Calculated properties

DFT (PBE) gives rutile tin(IV) oxide [P4_2/mnm, tetragonal] a single-crystal elastic constant C33 of 376.2 GPa, a single-crystal elastic constant C44 of 84.61 GPa, a Poisson's ratio (Voigt–Reuss–Hill average) of 0.289, an isotropic aggregate VP of 6.545 km s⁻¹, an isotropic aggregate VS of 3.564 km s⁻¹ and a θD from elastic constants of 509.0 K. When SnO2 (P42/mnm) is measured, the C33 is 449 GPa (single crystal, ultrasonic pulse superposition), the C44 is 103.7 GPa (single crystal), the Poisson's ratio is 0.294 (rutile, 298 K, Hill average from single-crystal constants, ultrasonic pulse), the longitudinal speed of sound is 7.02 km/s (rutile), the transverse speed of sound is 3.84 km/s (rutile) and the Debye temperature is 570 K.

DFT (PBEsol) predicts that CdSe3Zn2 [P3m1, trigonal] has a single-crystal elastic constant C33 of 108.7 GPa, a single-crystal elastic constant C44 of 19.35 GPa, a Poisson's ratio (Voigt–Reuss–Hill average) of 0.333, an isotropic aggregate VP of 4.041 km s⁻¹, an isotropic aggregate VS of 2.023 km s⁻¹ and a θD from elastic constants of 233.7 K.

PBE+D3(BJ) predicts that beta-GaSe [P63/mmc] has a single-crystal elastic constant C33 of 38.56 GPa, a single-crystal elastic constant C44 of 9.29 GPa and a Poisson's ratio (Voigt–Reuss–Hill average) of 0.251.

r²SCAN+rVV10 predicts that elemental selenium [P3_121, trigonal] has a single-crystal elastic constant C33 of 90.30 GPa and a single-crystal elastic constant C44 of 22.83 GPa. Experiment gives it a C33 of 76.1 GPa (trigonal, single crystal, 298 K) and a C44 of 14.8 GPa (trigonal, single crystal, 298 K).

DFT (PBEsol) gives wurtzite gallium mononitride [P6_3mc, hexagonal] a single-crystal elastic constant C33 of 382.9 GPa, a single-crystal elastic constant C44 of 92.23 GPa, a Poisson's ratio (Voigt–Reuss–Hill average) of 0.259, a HV (empirical estimate) of 16.34 GPa, an isotropic aggregate VP of 7.376 km s⁻¹ and an isotropic aggregate VS of 4.205 km s⁻¹. Experiment gives it a C33 of 398 GPa (wurtzite), a C44 of 101 GPa (wurtzite), a Poisson's ratio of 0.23 (biaxial strain, survey of literature data, x-ray lattice strain), a Vickers hardness of 12 GPa (295 K), a longitudinal speed of sound of 8 km/s (wurtzite) and a transverse speed of sound of 4.44 km/s (from the single-crystal elastic constants).

PBE+D3(BJ) gives Cd2SSe [R3m, rhombohedral] a single-crystal elastic constant C33 of 84.92 GPa and a single-crystal elastic constant C44 of 12.47 GPa.

optB88-vdW gives CaCdFP [P4/nmm, tetragonal] a single-crystal elastic constant C33 of 82.99 GPa, a single-crystal elastic constant C44 of 24.09 GPa, a Poisson's ratio (Voigt–Reuss–Hill average) of 0.298, an isotropic aggregate VP of 4.763 km s⁻¹, an isotropic aggregate VS of 2.554 km s⁻¹ and a θD from elastic constants of 320.5 K.

vdW-DF-cx predicts that CdTe2Zn [P3m1, trigonal] has a single-crystal elastic constant C33 of 84.74 GPa and a single-crystal elastic constant C44 of 12.35 GPa.

DFT (PBEsol) gives Al2AsSb [P3m1, trigonal] a single-crystal elastic constant C33 of 126.5 GPa, a single-crystal elastic constant C44 of 25.69 GPa, a Poisson's ratio (Voigt–Reuss–Hill average) of 0.276, a HV (empirical estimate) of 4.820 GPa, an isotropic aggregate VP of 5.082 km s⁻¹ and an isotropic aggregate VS of 2.825 km s⁻¹.

PBE+D3(BJ) gives 1T-hafnium(IV) selenide a single-crystal elastic constant C33 of 46.44 GPa, a single-crystal elastic constant C44 of 14.37 GPa and a Poisson's ratio (Voigt–Reuss–Hill average) of 0.204.

DFT (PBE) predicts that O6PbSr2Ti [P4/mmm, tetragonal] has a single-crystal elastic constant C33 of 251.1 GPa and a single-crystal elastic constant C44 of 65.09 GPa.

PBE+D3 predicts that Mg2PI [R3m] (on the lattice of Mg2PBr) has a single-crystal elastic constant C33 of 63.19 GPa and a single-crystal elastic constant C44 of 9.95 GPa.

rVV10 gives Ge3BrI5 [P3m1] a single-crystal elastic constant C33 of 28.75 GPa, a single-crystal elastic constant C44 of 6.82 GPa and a Poisson's ratio (Voigt–Reuss–Hill average) of 0.294.

DFT (PBEsol) gives lithium bismuthate [R-3c, rhombohedral] a single-crystal elastic constant C33 of 167.9 GPa, a single-crystal elastic constant C44 of 79.65 GPa, a Poisson's ratio (Voigt–Reuss–Hill average) of 0.264, an isotropic aggregate VP of 5.253 km s⁻¹, an isotropic aggregate VS of 2.976 km s⁻¹ and a θD from elastic constants of 430.9 K.

r2SCAN meta-GGA predicts that AsBa2Br2Cs [P-6m2, hexagonal] has a single-crystal elastic constant C33 of 41.45 GPa and a single-crystal elastic constant C44 of 11.66 GPa.

r2SCAN meta-GGA gives rhombohedral potassium hexafluoroarsenate(V) [R-3, rhombohedral] a single-crystal elastic constant C33 of 48.64 GPa, a single-crystal elastic constant C44 of 9.04 GPa, a Poisson's ratio (Voigt–Reuss–Hill average) of 0.268, an isotropic aggregate VP of 3.365 km s⁻¹, an isotropic aggregate VS of 1.894 km s⁻¹ and a θD from elastic constants of 262.8 K.

DFT-LDA predicts that anti-Ruddlesden-Popper Ba4OSb2 [I4/mmm, tetragonal] has a single-crystal elastic constant C33 of 74.75 GPa and a single-crystal elastic constant C44 of 17.09 GPa.

DFT-LDA gives GaInN2 [P3m1, trigonal] a single-crystal elastic constant C33 of 331.8 GPa, a single-crystal elastic constant C44 of 62.74 GPa, a Poisson's ratio (Voigt–Reuss–Hill average) of 0.303, a HV (empirical estimate) of 11.37 GPa, an isotropic aggregate VP of 6.282 km s⁻¹ and an isotropic aggregate VS of 3.339 km s⁻¹.

DFT (PBE) predicts that Ga6As [R-3m] has a single-crystal elastic constant C33 of 74.64 GPa, a single-crystal elastic constant C44 of 27.99 GPa, a Poisson's ratio (Voigt–Reuss–Hill average) of 0.243, an isotropic aggregate VP of 4.039 km s⁻¹, an isotropic aggregate VS of 2.352 km s⁻¹ and a θD from elastic constants of 268.8 K.

PW91 predicts that CGe2Pb [P-6m2, hexagonal] has a single-crystal elastic constant C33 of 127.0 GPa and a single-crystal elastic constant C44 of 29.14 GPa.

r²SCAN+rVV10 predicts that WMoTe4 [P-6m2] has a single-crystal elastic constant C33 of 43.81 GPa, a single-crystal elastic constant C44 of 18.79 GPa and a Poisson's ratio (Voigt–Reuss–Hill average) of 0.194.

DFT (PBE) gives chalcopyrite silver gallium diselenide a single-crystal elastic constant C33 of 57.37 GPa, a single-crystal elastic constant C44 of 14.94 GPa, a Poisson's ratio (Voigt–Reuss–Hill average) of 0.377, an isotropic aggregate VP of 3.619 km s⁻¹, an isotropic aggregate VS of 1.611 km s⁻¹ and a θD from elastic constants of 181.8 K. When AgGaSe2 (I-42d) is measured, the C33 is 70.7 GPa (inelastic neutron scattering), the C44 is 21.2 GPa (inelastic neutron scattering) and the Debye temperature is 156 K (chalcopyrite).

DFT (PBE) gives AlAsGaSb [R3m, rhombohedral] a single-crystal elastic constant C33 of 112.3 GPa, a single-crystal elastic constant C44 of 29.51 GPa, a Poisson's ratio (Voigt–Reuss–Hill average) of 0.243, a HV (empirical estimate) of 5.100 GPa, an isotropic aggregate VP of 4.673 km s⁻¹ and an isotropic aggregate VS of 2.723 km s⁻¹.

DFT (PBEsol) predicts that Al2As3Ga [P3m1, trigonal] (in the GaAl2P3 lattice) has a single-crystal elastic constant C33 of 188.5 GPa, a single-crystal elastic constant C44 of 34.57 GPa, a Poisson's ratio (Voigt–Reuss–Hill average) of 0.344, an isotropic aggregate VP of 5.961 km s⁻¹, an isotropic aggregate VS of 2.910 km s⁻¹ and a θD from elastic constants of 356.4 K.

GFN1-xTB (tight binding) predicts that lonsdaleite elemental silicon has a single-crystal elastic constant C33 of 171.1 GPa, a single-crystal elastic constant C44 of 34.67 GPa, a Poisson's ratio (Voigt–Reuss–Hill average) of 0.271, a HV (empirical estimate) of 6.773 GPa, an isotropic aggregate VP of 8.211 km s⁻¹ and an isotropic aggregate VS of 4.603 km s⁻¹. Experimentally, Si (Fd-3m) has a Poisson's ratio of 0.279, a Vickers hardness of 12 GPa and a longitudinal speed of sound of 8.43 km/s (approximate, anisotropic). Experimentally, Si (cubic, Fd-3m) has a transverse speed of sound of 5.344 km/s (0 K).

rev-vdW-DF2 predicts that CdCl2 [R-3m] has a single-crystal elastic constant C33 of 24.14 GPa, a single-crystal elastic constant C44 of 6.57 GPa and a Poisson's ratio (Voigt–Reuss–Hill average) of 0.295.

DFT (PBEsol) predicts that NaBiTi2O6 [P4/mmm] has a single-crystal elastic constant C33 of 329.8 GPa, a single-crystal elastic constant C44 of 80.89 GPa, a Poisson's ratio (Voigt–Reuss–Hill average) of 0.297, an isotropic aggregate VP of 7.109 km s⁻¹, an isotropic aggregate VS of 3.820 km s⁻¹ and a θD from elastic constants of 562.4 K.

DFT (PBEsol) gives Cu2GaInO4 [P-3m1, trigonal] a single-crystal elastic constant C33 of 414.2 GPa and a single-crystal elastic constant C44 of 22.60 GPa.

BLYP+D3 gives Al2InSb3 [P3m1, trigonal] a single-crystal elastic constant C33 of 94.66 GPa, a single-crystal elastic constant C44 of 23.77 GPa, a Poisson's ratio (Voigt–Reuss–Hill average) of 0.253, a HV (empirical estimate) of 4.122 GPa, an isotropic aggregate VP of 4.272 km s⁻¹ and an isotropic aggregate VS of 2.457 km s⁻¹.

revPBE gives wurtzite aluminium antimonide a single-crystal elastic constant C33 of 103.2 GPa and a single-crystal elastic constant C44 of 24.41 GPa.

r²SCAN+rVV10 predicts that Pb4Al2TaNbO12 [I4/mmm] (on the lattice of Ba4Al2TaNbO12) has a single-crystal elastic constant C33 of 231.0 GPa and a single-crystal elastic constant C44 of 106.0 GPa.

DFT (PBEsol) gives zinc silicon nitride [P3m1, trigonal] a single-crystal elastic constant C33 of 401.5 GPa, a single-crystal elastic constant C44 of 73.01 GPa, a Poisson's ratio (Voigt–Reuss–Hill average) of 0.281, an isotropic aggregate VP of 8.005 km s⁻¹, an isotropic aggregate VS of 4.421 km s⁻¹ and a θD from elastic constants of 670.8 K.